Simulation summary

* orthorhombic silicon monotelluride (Pnma): r²SCAN net magnetic moment 0.00 μB/atom
* orthorhombic Al1 P1 S1 Zn1 (Pmm2): r2SCAN+rVV10 mean linear thermal expansion at 300 K in the full quasi-harmonic approximation by r2SCAN 5.9 10⁻⁶/K, share of the positive part of the expansion at 300 K that modes with a negative Grüneisen parameter cancel, by r2SCAN 10 %, adiabatic warming under pressure at 300 K by r2SCAN with dispersion forces 2.91 K/GPa
* rhombohedral In1 P1 S1 Zn1 (R3m): G₀W₀@r2SCAN (with r2SCAN's spin-orbit coupling added) theoretical least direct gap by G0W0 with spin-orbit coupling 1.82 eV, theoretical excess of the least direct gap over the band gap by G0W0 with spin-orbit coupling 0.00 eV
* hexagonal tantalum ditelluride (P6_3mc): vdW-DF3-opt2 volume 26.3 Å³/atom; vs experiment: TaTe2 (C2/m): volume = 26.32 Å³/atom (diffraction)
* monoclinic Ir2 O12 Pr5 (C2/m): r²SCAN density 7.44 g/cm³, energy above competing phases -29 meV/atom
* monoclinic Cd1 Cu1 Ga1 S3 (Cc): r2SCAN+rVV10 bulk modulus 78 GPa
* orthorhombic Lu1 Rb1 Se3 Zn1 (Cmcm): r2SCANh static dielectric constant 10.6
* monoclinic F3 Li1 Sn1 (P2_1/c): r2SCAN+rVV10 formation energy -2.74 eV/atom
* monoclinic Fe1 Sc2 Si2 (C2/m): r²SCAN formation energy -0.72 eV/atom
* MoOF3 (P21/c), (100) surface: r²SCAN ionization energy 6.80 eV
* trigonal Nb4 O15 Ra5 (P-3m1): r²SCAN electronic permittivity by r2SCAN 4.61
* trigonal Ge9 Pd25(0001) surface (P-3): r2SCAN+rVV10 surface energy 1.79 J/m2
* chalcopyrite ZnGeP2 (I-42d): HSE06+D3 volume 19.4 Å³/atom; vs experiment: volume = 20.05 Å³/atom (diffraction)
* Mg3NiO4 (Pm-3m): Boltzmann equation in r2SCAN+U (remark: without scattering by spins) ratio of the best direction's lattice thermal conductivity to the worst's at 600 K by the Boltzmann equation in r2SCAN+U 1.00, lattice thermal conductivity in its worst direction at 600 K by the Boltzmann equation in r2SCAN+U 16.96 W/(m K), mean lattice thermal conductivity in r2SCAN+U at 600 K 16.96 W/(m K)
* Ba2Ru7O18 (P-1): HSE theoretical least direct gap 1.19 eV
* monoclinic Cd1 Hg1 O2 (C2/m): r2SCAN+rVV10 density 9.53 g/cm³, energy above competing phases -13 meV/atom, cohesive energy 2.84 eV/atom